Computed values

6H-CdI2 (space group P-3m1, trigonal), +1.5% biaxial strain in the (0001) plane
functional: PBE+D3(BJ)
remark: without LO-TO splitting
highest zone-center phonon: 141 cm⁻¹

ordered Mg0.75Zn0.25O (space group Pm-3m, cubic)
functional: PBE+D3(BJ)
calculated smallest direct gap: 3.360 eV

BaPbZr2O6 (space group Pmm2, orthorhombic), -3.6% uniaxial strain along [100]
functional: DFT (LDA)
remark: doubtful
hole mass (harmonic mean over directions): 1.429 m_e

RbMgScN2 (space group P-4m2)
functional: DFT (LDA)
static dielectric constant: 11

anatase TiO2 (space group I41/amd, tetragonal), -3% biaxial strain in the (110) plane
functional: DFT-PBEsol
remark: without LO-TO splitting
highest zone-center phonon: 643 cm⁻¹
experiment: unstrained TiO2 (anatase, I41/amd): highest zone-centre phonon 639 cm⁻¹ (powder, Raman)

hexagonal WSi2 (space group P6222), -2% biaxial strain in the (11-20) plane
functional: DFT-r2SCAN
strain normal to the (11-20) plane: 1.056 %

ordered Mg0.25Zn0.75O (space group Cm, monoclinic), +1% uniaxial strain along [001]
functional: DFT-PBEsol
calculated smallest direct gap: 1.143 eV
experiment: Mg0.25Zn0.75O (alloy, P63mc): band gap 3.83 eV (film, optical absorption)

ordered PbHf0.5Zr0.5O3 (space group Fm-3m, cubic), on the lattice of Pb2HfTiO6
functional: DFT-PBEsol
mean distance to the nearest neighbour: 2.167 Å
mean distance from the Zr site to its 6 nearest neighbours: 2.014 Å

Zr10AlPb6Sn (space group P-31m), +2.25% uniaxial strain along [11-20]
functional: DFT-r2SCAN
density of states within about 0.4 eV of the Fermi level: 0.576 states/eV per atom
energy relative to the unstrained cell: 5.617 meV/atom
uniaxial stress, positive in tension: 3.481 GPa

Fe2Co3Pt (space group Cmmm, orthorhombic)
functional: revPBE
magnetic moment: 1.8 μB per atom

Fe5Co2 (space group Fmmm, orthorhombic), +1.2% biaxial strain in the (001) plane
functional: DFT-PBE
magnetic moment: 2.3 μB per atom

FeSbS4 (space group Cm, monoclinic), +4.5% shear strain between [010] and [001]
functional: DFT (LDA)
magnetic moment: 0.0 μB per atom